Calculated properties

With GGA-PBE, we obtain for hexagonal Pd2Sc3Gd3Ge (space group P-62m) a volume per atom of 23.5 Å^3/atom.

With r²SCAN+rVV10, we obtain for monoclinic OsSrO5 (space group P21/c) a volume per atom of 14.4 Å^3/atom.

Calculations on tetragonal BeCd3Te4 (space group I-42m) with r²SCAN yield a volume per atom of 31.6 Å^3/atom.

With r²SCAN, we obtain for trigonal In2Ge3Te3O18 (space group P321) a volume per atom of 10.8 Å^3/atom.

Calculations on Pt5TlP (space group P4/mmm) with r²SCAN yield a volume per atom of 16.1 Å^3/atom.

Calculations on triclinic UK4O5 (space group P-1) with r²SCAN yield a volume per atom of 17.9 Å^3/atom.

Calculations on rhombohedral YBr3 (space group R-3) with r²SCAN+D4 yield a volume per atom of 35.3 Å^3/atom.

As measured, Mo5SiB2 (I4/mcm) has a volume of 12.47 Å³/atom (diffraction). With r²SCAN+rVV10, we obtain for Mo5SiB2 (space group I4/mcm) a volume per atom of 12.5 Å^3/atom.

Calculations on hexagonal PbRh6Ge4 (space group P-6m2) with r²SCAN yield a volume per atom of 15.6 Å^3/atom.

As measured, WIr (Pmma) has a volume of 14.78 Å³/atom (diffraction). Calculations on B19 WIr (space group Pmma) with GGA-PBE yield a volume per atom of 15.2 Å^3/atom.

With r²SCAN, we obtain for rhombohedral HfTb2N2S2 (space group R3m) a volume per atom of 18.3 Å^3/atom.

With HSE06+D3, we obtain for monoclinic Hg4BiS2Cl5 (space group P21) a volume per atom of 27.7 Å^3/atom.

Calculations on hexagonal Mo3BaP3 (space group P63/m) with GGA-PBE yield a volume per atom of 21.6 Å^3/atom.

Experiment gives GaAgO2 (Pna21) a volume of 13.59 Å³/atom (293 K, diffraction). Calculations on 2H-GaAgO2 with r²SCAN+rVV10 yield a volume per atom of 11.8 Å^3/atom.

Calculations on rhombohedral ZrK2TeO6 (space group R3) with r²SCAN yield a volume per atom of 15.7 Å^3/atom.

Calculations on BiSbBr6 (space group R3) with HSE06+D3 yield a volume per atom of 33.3 Å^3/atom.